First-principles data

AlInGa₆As₈ [Pm] / PBE / mean atomic volume: 24.4 Å³ per atom
hcp Zr(101̄1) slab, 19.7 Å film / r²SCAN / theoretical energy band gap: 0.00 eV [measured: bulk Zr (hexagonal, P63/mmc): band gap = 0 eV (a metal, no gap)]
Ta₂NbC₃(101̄0) slab [P3̄m1], 13.7 Å film / r²SCAN / surface energy per unit area: 3.39 J/m2
Sc₄AlInN₆ [Pm] / LDA / reciprocal of the direction-averaged inverse hole effective mass: 0.629 m_0 / ΔH_mix relative to Sc₂InN₃ (P21/m) and Sc₂AlN₃ (P21/m): 27.88 meV/atom
VSSe [P3m1] / PBE+D3(BJ) / density of states within about 0.2 eV of the Fermi energy: 0.757 states/eV per atom
3R-MoTe₂, two-dimensional structure, 3 layers / rSCAN / theoretical smallest direct gap: 1.049 eV [measured: MoTe2 (P63/mmc): smallest direct gap = 1.06 eV (roughly, as the A exciton's energy, at an unstated temperature, by spectroscopic ellipsometry, on exfoliated multilayer flakes)]
cubic LaAlO₃ [Pm3̄m] / r²SCAN / unit-cell parameter a: 3.784 Å / density ρ: 6.556 g cm⁻³ / mean distance to the closest neighbouring atom: 2.049 Å / average distance d_avg from Al to the 6 nearest atoms: 1.892 Å [measured: a = 3.791 Å (cubic perovskite); LaAlO3 (rhombohedral perovskite, R-3c): density = 6.51 g/cm³]
ThSi2-type BaGe₂(110) slab, 5.0 Å film / PBEsol / surface energy per unit area: 0.54 J/m2